DFT results

rhombohedral CNiO3 (R-3c)
functional: optB88-vdW
formation energy per atom: -1.27 eV atom⁻¹
measured: formation enthalpy -680 kJ/mol (298 K)

triclinic Ce6S17Si4 (P-1)
functional: PBE+D3
formation energy per atom: -1.48 eV atom⁻¹

honeycomb IrLi2O3
functional: PBE+D3
formation energy per atom: -1.45 eV atom⁻¹

Bi12TiO20 (I23)
functional: HSE
formation energy per atom: -1.31 eV atom⁻¹

cubic NiSe2
functional: GGA-PBEsol
formation energy per atom: -0.30 eV atom⁻¹
measured: formation enthalpy -108.9 kJ/mol (298 K, quoted from Gmelin's Handbook of Inorganic Chemistry)

orthorhombic C3Fe7 (Pnma)
functional: HSEsol
formation energy per atom: 0.29 eV atom⁻¹

orthorhombic N6Sr (Fddd)
functional: r2SCAN0
formation energy per atom: -0.15 eV atom⁻¹
measured: formation enthalpy 8.8 kJ/mol, or 0.013 eV/atom (298 K)

orthorhombic BaOSZn (Cmcm)
functional: r2SCAN+D3
formation energy per atom: -2.09 eV atom⁻¹

orthorhombic ClOTi (Pmmn)
functional: LDA
formation energy per atom: -2.65 eV atom⁻¹
measured: formation enthalpy -761.5 kJ/mol (FeOCl type, 298 K)

Ca3Fe2O12Si3 garnet
functional: PBE0
formation energy per atom: -2.81 eV atom⁻¹
measured: formation enthalpy -5775 kJ/mol (andradite, 298 K)

C15 GdPt2
functional: rev-vdW-DF2
formation energy per atom: -1.11 eV atom⁻¹
measured: formation enthalpy -299.9 kJ/mol (powder, direct synthesis calorimetry)

orthorhombic Ag2O4W (Pnn2)
functional: HSE06, corrected for spin-orbit coupling
formation energy per atom: -1.25 eV atom⁻¹
measured: Ag2O4W (phase not stated): formation enthalpy -221.2 kcal/mol (298 K)

cubic CeIn3 (Pm-3m)
functional: SCAN
formation energy per atom: -0.58 eV atom⁻¹
measured: formation enthalpy -47.88 kcal/mol, or -0.5191 eV/atom (AuCu3 type, 298 K, DTA)

RbC8 (Fddd)
functional: revPBE
formation energy per atom: -0.01 eV atom⁻¹
measured: formation enthalpy -48.5 kJ/mol (from graphite and excess metal)

orthorhombic N5Ta3
functional: GGA-PBEsol
formation energy per atom: -1.16 eV atom⁻¹
measured: formation enthalpy -849.8 kJ/mol (powder, high-temperature oxide melt drop solution calorimetry)

monoclinic Bi2CdS4 (C2/m)
functional: MS2
formation energy per atom: -0.45 eV atom⁻¹